Calculated properties

| crystal | symmetry | case | functional | remark | result | experimental value |
|---|---|---|---|---|---|---|
| matlockite (PbFCl) | P4/nmm | at 1 GPa | PBEsol | - | theoretical minimum direct band gap 3.371 eV | PbFCl (P4/nmm) at ambient pressure: band gap 5.2 eV (single crystal, reflection spectroscopy) |
| ordered In0.25Ga0.75S | P3m1 | under biaxial strain of +1% in the (0001) plane | vdW-DF-cx | - | directional harmonic mean hole mass ⟨1/m_h*⟩⁻¹ 0.385 m_e | - |
| CaHgPbSe3 | P-6 | - | LDA | - | theoretical minimum direct band gap 0.623 eV | - |
| AuInSn | Cm | - | MACE-MPA-0 (machine-learned potential) | - | G_VRH 16.50 GPa; E_VRH 45.38 GPa; Hill-averaged Poisson ratio 0.375; polycrystalline P-wave velocity 2.975 km s⁻¹; v_t (polycrystal) 1.330 km s⁻¹; Θ_D (elastic) 151.7 K | - |
| Mn2InP3 | P-6m2 | at 9 GPa | PET-OMat-S (machine-learned potential) | - | cell volume per atom 14.3 A^3/atom | - |
| Cd5MgS3Se3 | P3m1 | - | PBEsol | - | C13 39.16 GPa; C33 87.63 GPa; C44 14.06 GPa; Hill-averaged Poisson ratio 0.365; polycrystalline P-wave velocity 3.975 km s⁻¹; v_t (polycrystal) 1.831 km s⁻¹ | - |
| Rb2Na2PCl | R-3m | - | PBE | doubtful | electronic DOS in a window of about ±0.2 eV centered on the Fermi energy 0.255 states/eV per atom | - |
| ordered MoS1.75Se0.25 | Cm | under biaxial strain of -0.8% in the (100) plane | r²SCAN+D3(BJ) | - | largest Se–ligand distance in the first coordination shell 2.515 Å; strain along the (100) plane normal 0.314 % | - |
| AuC12 | - | two-dimensional crystal | PBE | doubtful | work function Φ 4.52 eV | - |
| Nb3SnS6Se2 | Pm | - | PBE+D3(BJ) | - | density ρ 5.060 g cm⁻³; average distance from each atom to its closest neighbor 2.485 Å; a 5.977 Å; cell length b 3.418 Å; c 12.05 Å; β angle of the conventional unit cell 94.61 ° | - |
| ordered Ge1.5Si1.5N4 | P-6 | under biaxial strain of -2.25% in the (0001) plane | PET-OMAD-S (machine-learned potential) | - | strain-induced change in total energy 16.14 meV atom⁻¹; mean in-plane normal stress in the tension-positive convention -10.18 GPa | - |
| Al7P2As5 | R3m | - | PBE | - | C13 35.51 GPa; C33 143.4 GPa; C44 36.91 GPa; Hill-averaged Poisson ratio 0.255; Vickers hardness H_V from an empirical formula 6.310 GPa; polycrystalline P-wave velocity 6.243 km s⁻¹ | - |